DFT results

Q: What does PBE+D3 give for ordered ZnS$_{0.5}$Se$_{0.5}$ in R3m?
A: The elastic stiffness c33 is 114.9 GPa, the elastic stiffness c44 is 18.52 GPa, the Poisson's ratio (Voigt–Reuss–Hill average) is 0.340, the longitudinal wave velocity of the polycrystalline aggregate is 4.628 km s⁻¹, the isotropic aggregate V$_S$ is 2.279 km s⁻¹ and the elastic Debye temperature θ$_D$ is 274.0 K.

Q: What does LDA give for wurtzite GaAs in P63mc?
A: The elastic stiffness c33 is 161.8 GPa and the elastic stiffness c44 is 36.74 GPa.

Q: What does PBE give for Ga1 In1 O3 in P6$_3$/mmc?
A: The elastic stiffness c33 is 252.9 GPa, the elastic stiffness c44 is 87.49 GPa, the Poisson's ratio (Voigt–Reuss–Hill average) is 0.310, the longitudinal wave velocity of the polycrystalline aggregate is 6.411 km s⁻¹, the isotropic aggregate V$_S$ is 3.361 km s⁻¹ and the elastic Debye temperature θ$_D$ is 488.7 K.

Experiment gives InP (F-43m) a Poisson's ratio of 0.36, a microindentation hardness of 540 kgf/mm², or 5.3 GPa and a longitudinal speed of sound of 5.16 km/s. Experiment gives InP (zincblende, F-43m) a transverse speed of sound of 3.1 km/s (300 K).
Task: estimate the PBE result for wurtzite InP.
Answer: elastic stiffness c33 120.2 GPa, elastic stiffness c44 25.93 GPa, Poisson's ratio (Voigt–Reuss–Hill average) 0.278, Vickers hardness H$_V$ from an empirical formula 4.692 GPa, longitudinal wave velocity of the polycrystalline aggregate 4.697 km s⁻¹ and isotropic aggregate V$_S$ 2.605 km s⁻¹

Q: What does PW91 give for In2 Lu1 Si1 in P4/mmm?
A: The elastic stiffness c33 is 84.50 GPa, the elastic stiffness c44 is 24.50 GPa, the Poisson's ratio (Voigt–Reuss–Hill average) is 0.327, the longitudinal wave velocity of the polycrystalline aggregate is 3.465 km s⁻¹, the isotropic aggregate V$_S$ is 1.756 km s⁻¹ and the elastic Debye temperature θ$_D$ is 208.6 K.

Task: estimate the RPBE+D3 result for matlockite-type BiOCl.
Answer: elastic stiffness c33 42.46 GPa, elastic stiffness c44 17.37 GPa and Poisson's ratio (Voigt–Reuss–Hill average) 0.279

Q: What does PBEsol give for I1 Mg2 P1 in P3m1?
A: The elastic stiffness c33 is 27.80 GPa, the elastic stiffness c44 is 4.36 GPa, the Poisson's ratio (Voigt–Reuss–Hill average) is 0.335, the longitudinal wave velocity of the polycrystalline aggregate is 3.586 km s⁻¹, the isotropic aggregate V$_S$ is 1.786 km s⁻¹ and the elastic Debye temperature θ$_D$ is 192.7 K.

Measurements on unstrained Cd1 S1 (P63mc) find a Poisson's ratio of 0.38, a longitudinal speed of sound of 4.5 km/s (300 K), a transverse speed of sound of 1.76 km/s and a Debye temperature of 210 K (300 K). Measurements on unstrained Cd1 S1 (greenockite, P63mc) find a C33 of 94.4 GPa (single crystal, 298 K). Measurements on unstrained Cd1 S1 (hexagonal, P63mc) find a C44 of 15.04 GPa (single crystal, constant electric field).
Task: estimate the PBE result for Cd1 S1 in P6$_3$mc (constrained to the CdSe lattice).
Answer: elastic stiffness c33 57.45 GPa, elastic stiffness c44 16.43 GPa, Poisson's ratio (Voigt–Reuss–Hill average) 0.227, longitudinal wave velocity of the polycrystalline aggregate 3.584 km s⁻¹, isotropic aggregate V$_S$ 2.129 km s⁻¹ and elastic Debye temperature θ$_D$ 226.9 K

When AlAs (F-43m) is measured, the Poisson's ratio is 0.27 and the longitudinal speed of sound is 5.7 km/s (approximate, derived from GaAs/AlAs superlattice line frequencies with elastic model, along growth axis, Raman folded acoustic phonons). When AlAs (sphalerite, F-43m) is measured, the microindentation hardness is 5 GPa (50 g load).
Q: What does PBEsol give for wurtzite AlAs?
A: The elastic stiffness c33 is 146.8 GPa, the elastic stiffness c44 is 31.01 GPa, the Poisson's ratio (Voigt–Reuss–Hill average) is 0.276, the Vickers hardness H$_V$ from an empirical formula is 5.740 GPa, the longitudinal wave velocity of the polycrystalline aggregate is 5.772 km s⁻¹ and the isotropic aggregate V$_S$ is 3.209 km s⁻¹.

Measurements on S (amorphous, glassy) find a Poisson's ratio of 0.379 (273 K).
Task: estimate the PBE+D3 result for S in P3$_1$21.
Answer: elastic stiffness c33 111.2 GPa, elastic stiffness c44 9.13 GPa and Poisson's ratio (Voigt–Reuss–Hill average) 0.262

Q: What does PBE give for ordered In$_{0.5}$Al$_{0.5}$Sb in P$\bar{4}$m2?
A: The elastic stiffness c33 is 64.96 GPa, the elastic stiffness c44 is 30.75 GPa, the Poisson's ratio (Voigt–Reuss–Hill average) is 0.267, the Vickers hardness H$_V$ from an empirical formula is 3.650 GPa, the longitudinal wave velocity of the polycrystalline aggregate is 3.950 km s⁻¹ and the isotropic aggregate V$_S$ is 2.228 km s⁻¹.

Task: estimate the PBEsol result for wurtzite AlP.
Answer: elastic stiffness c33 172.0 GPa and elastic stiffness c44 36.09 GPa

Q: What does PBEsol give for CaCd2As2 in P-3m1?
A: The elastic stiffness c33 is 88.13 GPa, the elastic stiffness c44 is 27.85 GPa, the Poisson's ratio (Voigt–Reuss–Hill average) is 0.264, the longitudinal wave velocity of the polycrystalline aggregate is 4.103 km s⁻¹, the isotropic aggregate V$_S$ is 2.325 km s⁻¹ and the elastic Debye temperature θ$_D$ is 269.0 K.

Q: What does PBE+D3(BJ) give for Al2 Br1 P1 in R3m (constrained to the Ga$_2$PBr lattice)?
A: The elastic stiffness c33 is 26.84 GPa, the elastic stiffness c44 is 4.94 GPa and the Poisson's ratio (Voigt–Reuss–Hill average) is 0.289.

Task: estimate the PBEsol result for NbAsO5 in P4/nmm.
Answer: elastic stiffness c33 125.6 GPa, elastic stiffness c44 43.47 GPa, Poisson's ratio (Voigt–Reuss–Hill average) 0.283, longitudinal wave velocity of the polycrystalline aggregate 6.246 km s⁻¹, isotropic aggregate V$_S$ 3.438 km s⁻¹ and elastic Debye temperature θ$_D$ 485.3 K

Experiment gives GeTe (R3m) a Poisson's ratio of 0.27 (resonant ultrasound spectroscopy at room temperature), a longitudinal speed of sound of 3.3 km/s (polycrystal, resonant ultrasound spectroscopy), a transverse speed of sound of 1.959 km/s (rhombohedral, ceramic, 300 K, ultrasonic flaw detector) and a Debye temperature of 166 K (calorimetric, low-temperature limit).
Task: estimate the LDA result for α-GeTe in R3m.
Answer: elastic stiffness c33 62.55 GPa, elastic stiffness c44 44.64 GPa, Poisson's ratio (Voigt–Reuss–Hill average) 0.201, longitudinal wave velocity of the polycrystalline aggregate 3.831 km s⁻¹, isotropic aggregate V$_S$ 2.345 km s⁻¹ and elastic Debye temperature θ$_D$ 261.2 K

Task: estimate the PBE+D3(BJ) result for ordered GaSe$_{0.5}$S$_{0.5}$ in P$\bar{6}$m2.
Answer: elastic stiffness c33 37.93 GPa, elastic stiffness c44 9.18 GPa and Poisson's ratio (Voigt–Reuss–Hill average) 0.246

Task: estimate the optB88-vdW result for LiAlTe2 in R-3m.
Answer: elastic stiffness c33 57.83 GPa, elastic stiffness c44 19.67 GPa, Poisson's ratio (Voigt–Reuss–Hill average) 0.214, longitudinal wave velocity of the polycrystalline aggregate 3.869 km s⁻¹, isotropic aggregate V$_S$ 2.334 km s⁻¹ and elastic Debye temperature θ$_D$ 262.3 K

Task: estimate the PBEsol result for Ga1 O3 Sc1 in R3c.
Answer: elastic stiffness c33 253.6 GPa and elastic stiffness c44 74.45 GPa

Q: What does PBE give for Ag1 S2 Sc1 in R3m?
A: The elastic stiffness c33 is 146.1 GPa, the elastic stiffness c44 is 14.83 GPa, the Poisson's ratio (Voigt–Reuss–Hill average) is 0.344, the longitudinal wave velocity of the polycrystalline aggregate is 4.817 km s⁻¹, the isotropic aggregate V$_S$ is 2.352 km s⁻¹ and the elastic Debye temperature θ$_D$ is 284.5 K.

Q: What does PBEsol give for ordered Mg$_{0.5}$Zn$_{0.5}$HfO$_3$ in R3?
A: The elastic stiffness c33 is 225.5 GPa, the elastic stiffness c44 is 49.44 GPa, the Poisson's ratio (Voigt–Reuss–Hill average) is 0.331, the longitudinal wave velocity of the polycrystalline aggregate is 5.557 km s⁻¹, the isotropic aggregate V$_S$ is 2.795 km s⁻¹ and the elastic Debye temperature θ$_D$ is 414.2 K.

Task: estimate the PBE result for ZrHfC2 in P4/mmm (on the lattice of ZrTiC2).
Answer: elastic stiffness c33 701.9 GPa, elastic stiffness c44 174.0 GPa, Poisson's ratio (Voigt–Reuss–Hill average) 0.235, longitudinal wave velocity of the polycrystalline aggregate 7.595 km s⁻¹, isotropic aggregate V$_S$ 4.469 km s⁻¹ and elastic Debye temperature θ$_D$ 648.9 K

Q: What does optB88-vdW give for SiSSe in P3m1 (on the lattice of GeSSe)?
A: The elastic stiffness c33 is 23.87 GPa and the elastic stiffness c44 is 12.12 GPa.

Q: What does PBE+D3(BJ) give for Mg2SSe in R3m?
A: The elastic stiffness c33 is 79.54 GPa and the elastic stiffness c44 is 14.27 GPa.

Q: What does PBE give for silver subfluoride (Ag2F) in P-3m1?
A: The elastic stiffness c33 is 183.2 GPa, the elastic stiffness c44 is 12.03 GPa, the Poisson's ratio (Voigt–Reuss–Hill average) is 0.399, the longitudinal wave velocity of the polycrystalline aggregate is 3.503 km s⁻¹, the isotropic aggregate V$_S$ is 1.437 km s⁻¹ and the elastic Debye temperature θ$_D$ is 194.2 K.

Measurements on Al1 N1 (hexagonal, P63mc) find a Poisson's ratio of 0.25 (ceramic).
Task: estimate the rVV10 result for Al1 N1 in P$\bar{6}$m2.
Answer: elastic stiffness c33 29.27 GPa, elastic stiffness c44 24.41 GPa and Poisson's ratio (Voigt–Reuss–Hill average) 0.278

Task: estimate the LDA result for Mg1 Pb1 Se2 in R$\bar{3}$m.
Answer: elastic stiffness c33 102.3 GPa, elastic stiffness c44 45.32 GPa, Poisson's ratio (Voigt–Reuss–Hill average) 0.273, longitudinal wave velocity of the polycrystalline aggregate 4.019 km s⁻¹, isotropic aggregate V$_S$ 2.248 km s⁻¹ and elastic Debye temperature θ$_D$ 257.8 K

Task: estimate the PBE result for Hf1 N2 Nb1 in P4/mmm.
Answer: elastic stiffness c33 598.0 GPa, elastic stiffness c44 101.2 GPa, Poisson's ratio (Voigt–Reuss–Hill average) 0.286, longitudinal wave velocity of the polycrystalline aggregate 6.557 km s⁻¹, isotropic aggregate V$_S$ 3.590 km s⁻¹ and elastic Debye temperature θ$_D$ 533.2 K

Task: estimate the PBE result for Ca1 Hf2 Mg1 P4 in P4/mmm.
Answer: elastic stiffness c33 237.6 GPa, elastic stiffness c44 47.50 GPa, Poisson's ratio (Voigt–Reuss–Hill average) 0.244, longitudinal wave velocity of the polycrystalline aggregate 5.521 km s⁻¹, isotropic aggregate V$_S$ 3.211 km s⁻¹ and elastic Debye temperature θ$_D$ 394.8 K

Task: estimate the PBEsol result for Se1 Zn1 in P6$_3$mc (constrained to the ZnS lattice).
Answer: elastic stiffness c33 189.1 GPa and elastic stiffness c44 18.14 GPa

Task: estimate the rVV10 result for CdI2-type HfSe$_2$.
Answer: elastic stiffness c33 43.44 GPa and elastic stiffness c44 11.22 GPa

Task: estimate the PBE result for Mo1 N2 Zr1 in P$\bar{6}$m2.
Answer: elastic stiffness c33 405.8 GPa, elastic stiffness c44 133.0 GPa, Poisson's ratio (Voigt–Reuss–Hill average) 0.299, longitudinal wave velocity of the polycrystalline aggregate 7.470 km s⁻¹, isotropic aggregate V$_S$ 4.000 km s⁻¹ and elastic Debye temperature θ$_D$ 597.9 K